{"compound": "HgCd₂MgSeTe₃", "space_group": "Cm, no. 8", "method": "GW (G₀W₀@r²SCAN)", "calculated direct band gap [eV]": 1.369}
{"compound": "ScAsS₂", "space_group": "P1, no. 1", "method": "MGGAC", "calculated direct band gap [eV]": 1.917}
{"compound": "PtRb₂Br₆", "space_group": "Fm3̄m, no. 225", "system": "lattice fixed to that of Rb₂PtCl₆", "method": "HSE06@PBE", "calculated direct band gap [eV]": 1.755}
{"compound": "AlIn₅N₆", "space_group": "Cmmm, no. 65", "method": "LDA", "calculated direct band gap [eV]": 1.214}
{"compound": "Al₃Ga₂N₅", "space_group": "I4/mmm, no. 139", "observed": "Al3Ga2N5 (alloy, P63mc): band gap 5.0 eV (film, 10 K, band-edge photoluminescence peak)", "method": "WC", "calculated direct band gap [eV]": 2.808}
{"compound": "AgBSe2", "space_group": "I-42d", "method": "HSE06", "calculated direct band gap [eV]": 2.624}
{"compound": "Ir₃CoSb₄Se₄", "space_group": "R3, no. 146", "system": "lattice fixed to that of CoIr₃Sb₄Te₄", "method": "PBEsol", "calculated direct band gap [eV]": 0.967}
{"compound": "2H-WSe₂", "system": "(0001) biaxial strain, ε_∥ = +4.5%, ε_⊥ = 0", "observed": "unstrained WSe2 (P63/mmc): smallest direct gap 1.69 eV (0 K, reflectance of the A exciton)", "method": "GW (G₀W₀@HSE06)", "calculated direct band gap [eV]": 1.562}
{"compound": "ZnTe", "space_group": "P6₄22, no. 181", "system": "ε_biax = -1.2% in the (112̄0) plane", "observed": "unstrained ZnTe (F-43m): band gap 2.3 eV (300 K)", "method": "LDA", "calculated direct band gap [eV]": 0.460}
{"compound": "CdFr₂H₄", "space_group": "I4/mmm, no. 139", "system": "+1.8% shear deformation between [001] and [110]", "method": "HISS", "calculated direct band gap [eV]": 2.919, "elastic strain energy [meV/atom]": 0.136, "shearing stress (τ) [GPa]": 0.114}
{"compound": "Pb₂CdS₃", "space_group": "Immm, no. 71", "system": "lattice fixed to that of MgPb₂S₃", "method": "HSE06", "calculated direct band gap [eV]": 1.719}
{"compound": "ZnNaRbS₂", "space_group": "C2/c, no. 15", "method": "DD-RSH-CAM", "calculated direct band gap [eV]": 4.527}
{"compound": "YCdRbBr₅Cl", "space_group": "P1, no. 1", "system": "uniaxial strain ε = +2% along [001]", "method": "HSE06", "calculated direct band gap [eV]": 4.678}
{"compound": "CaIrO3-type MgSiO₃", "observed": "MgSiO3 (enstatite, Pbca): band gap 8.8 eV (300 K, normal-incidence specular reflectance)", "method": "HSE12s", "calculated direct band gap [eV]": 7.609}
{"compound": "BaNiO3", "space_group": "P63mc", "system": "+3% uniaxial strain along [11-20]", "method": "HISS", "calculated direct band gap [eV]": 3.731}
{"compound": "zinc-blende SiGe", "space_group": "F-43m", "system": "+1.5% biaxial strain in the (111) plane, other dimensions held", "method": "HSEsol", "calculated direct band gap [eV]": 2.083}
{"compound": "MgZn4SeTe4", "space_group": "Imm2", "system": "on the lattice of CdZn4SeTe4", "method": "r²SCAN", "calculated direct band gap [eV]": 1.847}
{"compound": "SnGeSi₆", "space_group": "Pm, no. 6", "system": "+0.75% shear deformation between [100] and [001]", "method": "LC-ωPBE", "calculated direct band gap [eV]": 4.891}
{"compound": "KBrCl₂", "space_group": "R3̄m, no. 166", "method": "LDA", "calculated direct band gap [eV]": 2.407}
{"compound": "Al₄InN₅", "space_group": "R3̄m, no. 166", "system": "ε_biax = +1.6% in the (0001) plane", "observed": "Al0.8In0.2N (alloy, P63mc): band gap 4.44 eV (film, in the basal plane, 300 K, spectroscopic ellipsometry)", "method": "PBEsol", "calculated direct band gap [eV]": 3.039}
{"compound": "Ca₃Sr₃SiS₈", "space_group": "R3̄m, no. 166", "method": "DD-r²SCANH+SOC", "calculated direct band gap [eV]": 2.801}
{"compound": "Sn₂ZrS₅Se", "space_group": "P3m1, no. 156", "system": "ε_biax = -0.8% in the (0001) plane", "method": "HSE06+D3(BJ)", "calculated direct band gap [eV]": 1.758, "elastic strain energy [meV/atom]": 1.523, "average in-plane normal stress (+ tensile, − compressive) [GPa]": -1.407}
{"compound": "ScAs₃Se₆", "space_group": "R3m, no. 160", "method": "evGW0@r²SCAN", "calculated direct band gap [eV]": 1.080}
{"compound": "HgCN2", "space_group": "P21/c", "system": "-3% biaxial strain in the (010) plane", "method": "r²SCAN+SOC", "calculated direct band gap [eV]": 2.193}
{"compound": "As₄Se₄Br₃Cl", "space_group": "Cm, no. 8", "system": "lattice fixed to that of Sb₄Se₄Br₃Cl", "method": "TASK", "calculated direct band gap [eV]": 1.250}
{"compound": "AgRbTe", "space_group": "P6₃/mmc, no. 194", "system": "lattice fixed to that of CsAgTe", "method": "HSE06", "calculated direct band gap [eV]": 1.082}
{"compound": "MgCa₂NP", "space_group": "P4/mmm, no. 123", "method": "revPBE0", "calculated direct band gap [eV]": 1.037}
{"compound": "Ga₄InPAs₄", "space_group": "R3m, no. 160", "system": "ε_biax = +1.5% in the (0001) plane", "method": "r²SCAN+D4", "calculated direct band gap [eV]": 0.536}
{"compound": "SiC", "space_group": "P3m1, no. 156", "system": "ε_biax = +1.5% in the (112̄0) plane", "observed": "unstrained SiC (3C, F-43m): smallest direct gap 6.0 eV (298 K)", "method": "QSGW", "calculated direct band gap [eV]": 4.154}
{"compound": "In3GaSeS3", "space_group": "Pm", "system": "-2% biaxial strain in the (001) plane", "method": "HSE06", "calculated direct band gap [eV]": 2.557, "elastic strain energy [meV/atom]": 2.776, "average in-plane normal stress (+ tensile, − compressive) [GPa]": -0.897}
{"compound": "Sc₂CdS₄", "space_group": "P4̄2m, no. 111", "system": "lattice fixed to that of CdAl₂S₄", "observed": "unstrained Sc2CdS4 (spinel, Fd-3m): optical gap 2.3 eV (optical absorption)", "method": "r²SCAN", "calculated direct band gap [eV]": 2.602}
{"compound": "Ca₅Se₄Te", "space_group": "I4/m, no. 87", "method": "HSE06", "calculated direct band gap [eV]": 3.326, "hole effective mass (harmonic mean over directions) [m₀]": 0.397, "isotropic shear modulus μ (Hill approximation) [GPa]": 32.31, "modulus of elasticity (Hill average) [GPa]": 79.10, "elastic stiffness constant C11 [GPa]": 99.74, "elastic stiffness constant C12 [GPa]": 25.29}